DFT results

According to DFT (PBE), cubic perovskite PbSnO3 in Pm-3m (remark: without LO-TO splitting) has a highest-frequency Γ mode without LO–TO splitting of 636 cm^-1. At the PET-OMAD-S (machine-learned potential) level, ScInN<sub>2</sub> in P-4m2, no. 115 (in the unit cell of InGaN<sub>2</sub>) (remark: without LO-TO splitting) shows a highest-frequency Γ mode without LO–TO splitting of 677 cm^-1. At the DFT (PBE) level, ZrCdCSe in P3m1, no. 156 (remark: without LO-TO splitting) shows a highest-frequency Γ mode without LO–TO splitting of 736 cm^-1. In experiments on SnBaO3 (cubic perovskite, Pm-3m), the highest zone-centre phonon is 723 cm⁻¹ (single crystal, LO3 mode, flux-grown, far-IR spectroscopy). According to rigid-ion Morse (force field), cubic SnBaO<sub>3</sub> in Pm-3m, no. 221 (+1% axial strain in the [111] direction) (remark: without LO-TO splitting) has a highest-frequency Γ mode without LO–TO splitting of 666 cm^-1. As measured, SnS2 (P-3m1) has a highest zone-centre phonon of 339 cm⁻¹ (single crystal, room-temperature far-infrared reflectivity). At the PBE+D3(BJ) level, 4H-SnS2 in P63mc (remark: without LO-TO splitting) shows a highest-frequency Γ mode without LO–TO splitting of 352 cm^-1. According to DFT (PBE), Ni<sub>2</sub>CN in P4/mmm, no. 123 (remark: without LO-TO splitting) has a highest-frequency Γ mode without LO–TO splitting of 228 cm^-1. At the DFT (PBE) level, Na<sub>2</sub>Te in Fm-3m, no. 225 (+2.4% [111] uniaxial strain, lateral dimensions fixed) (remark: without LO-TO splitting) shows a highest-frequency Γ mode without LO–TO splitting of 147 cm^-1. According to MACE-MPA-0+D3(BJ) (machine-learned potential), CuLiO in I4/mmm, no. 139 (remark: without LO-TO splitting) has a highest-frequency Γ mode without LO–TO splitting of 619 cm^-1. According to MACE-MPA-0 (machine-learned potential), CuTi in Pmma, no. 51 (remark: without LO-TO splitting) has a highest-frequency Γ mode without LO–TO splitting of 233 cm^-1. At the PET-OMAD-S (machine-learned potential) level, BiInCuAu<sub>2</sub> in P3m1, no. 156 (remark: without LO-TO splitting) shows a highest-frequency Γ mode without LO–TO splitting of 156 cm^-1. According to PET-OMat-S (machine-learned potential), NbZr2Te6 in C2/m (remark: without LO-TO splitting) has a highest-frequency Γ mode without LO–TO splitting of 223 cm^-1. According to DFT (PBEsol), TiZrSr<sub>2</sub>O<sub>6</sub> in Amm2, no. 38 (remark: without LO-TO splitting) has a highest-frequency Γ mode without LO–TO splitting of 768 cm^-1. As measured, LiCl (Fm-3m) has a highest zone-centre phonon of 201 cm⁻¹ (film, far-infrared transmission). According to PET-MAD-S 1.6 (machine-learned potential), B1 LiCl (remark: without LO-TO splitting) has a highest-frequency Γ mode without LO–TO splitting of 189 cm^-1. Experimentally, TiO2 (rutile, P42/mnm) at ambient pressure has a highest zone-centre phonon of 826 cm⁻¹ (Raman-active B2g mode). According to GFN1-xTB (tight binding), TiO<sub>2</sub> in P4<sub>2</sub>/nmc, no. 137 (8 GPa) (remark: doubtful: it relaxed to a cell whose proportions differ from the given one's by over 8%; without LO-TO splitting) has a highest-frequency Γ mode without LO–TO splitting of 665 cm^-1. At the DFT (PBE) level, a sheet of Bi<sub>2</sub>Se<sub>3</sub> (both in-plane lattice constants changed by +1%) (remark: without LO-TO splitting) shows a highest-frequency Γ mode without LO–TO splitting of 171 cm^-1. As measured, In2CdTe4 (I-42m) has a highest zone-centre phonon of 169 cm⁻¹ (infrared reflectivity). According to DFT (PBE), defect chalcopyrite In<sub>2</sub>CdTe<sub>4</sub> (remark: without LO-TO splitting) has a highest-frequency Γ mode without LO–TO splitting of 163 cm^-1. Measurements on SiO2 (rutile (stishovite), P42/mnm) find a highest zone-centre phonon of 967 cm⁻¹ (Raman scattering). At the DFT (PBE) level, SiO<sub>2</sub> in R32, no. 155 (remark: without LO-TO splitting) shows a highest-frequency Γ mode without LO–TO splitting of 1122 cm^-1. According to r2SCAN meta-GGA, Zr<sub>3</sub>HfO<sub>8</sub> in I-42m, no. 121 (3 GPa) (remark: without LO-TO splitting) has a highest-frequency Γ mode without LO–TO splitting of 714 cm^-1. According to PET-OMAD-S+D3(BJ) (machine-learned potential), ZrHfCl<sub>8</sub> in P2, no. 3 (remark: without LO-TO splitting) has a highest-frequency Γ mode without LO–TO splitting of 397 cm^-1. According to DFT (PBEsol), a sheet of PbSe (remark: without LO-TO splitting) has a highest-frequency Γ mode without LO–TO splitting of 199 cm^-1. According to DFT (PBEsol), AlGa<sub>3</sub>Sb<sub>4</sub> in P-4m2, no. 115 (remark: without LO-TO splitting) has a highest-frequency Γ mode without LO–TO splitting of 329 cm^-1. At the DFT (PBEsol) level, ScZnAlO4 in R3m (remark: without LO-TO splitting) shows a highest-frequency Γ mode without LO–TO splitting of 772 cm^-1. When PtS2 (P-3m1) is measured, the highest zone-centre phonon is 343 cm⁻¹ (film, Raman). At the PBE+D3(BJ) level, PtS<sub>2</sub> in P6<sub>3</sub>mc, no. 186 (in the unit cell of SnS<sub>2</sub>) (remark: without LO-TO splitting) shows a highest-frequency Γ mode without LO–TO splitting of 316 cm^-1. According to PET-MAD-S 1.6 (machine-learned potential), MgSnCTe in R3m (remark: without LO-TO splitting) has a highest-frequency Γ mode without LO–TO splitting of 631 cm^-1. At the DFT-LDA level, Bi<sub>2</sub>AlIn in R-3m, no. 166 (remark: without LO-TO splitting) shows a highest-frequency Γ mode without LO–TO splitting of 189 cm^-1. At the PET-OMAD-S (machine-learned potential) level, WS<sub>3</sub> in Pm-3m, no. 221 (remark: without LO-TO splitting) shows a highest-frequency Γ mode without LO–TO splitting of 392 cm^-1. At the SevenNet-l3i5 (machine-learned potential) level, Li<sub>6</sub>CSe in R-3m, no. 166 (remark: without LO-TO splitting) shows a highest-frequency Γ mode without LO–TO splitting of 547 cm^-1. According to DFT (PBEsol), a sheet of LuYCl<sub>6</sub> (both in-plane lattice constants changed by +3%) (remark: without LO-TO splitting) has a highest-frequency Γ mode without LO–TO splitting of 282 cm^-1. At the PET-MAD-S 1.6 (machine-learned potential) level, WTiSi<sub>4</sub> in F222, no. 22 (remark: without LO-TO splitting) shows a highest-frequency Γ mode without LO–TO splitting of 438 cm^-1. At the DFT-LDA level, SnSiO<sub>4</sub> in P-6m2, no. 187 (remark: without LO-TO splitting) shows a highest-frequency Γ mode without LO–TO splitting of 1198 cm^-1. According to DFT (PBE), Cu2H2OS in Pm (+0.8% biaxial strain in the (001) plane) (remark: without LO-TO splitting) has a highest-frequency Γ mode without LO–TO splitting of 3608 cm^-1. When MgS (Fm-3m) is measured, the highest zone-centre phonon is 240 cm⁻¹ (infrared spectroscopy). According to r2SCAN+D3(BJ)-ATM, rock-salt MgS in Fm-3m (remark: without LO-TO splitting) has a highest-frequency Γ mode without LO–TO splitting of 247 cm^-1.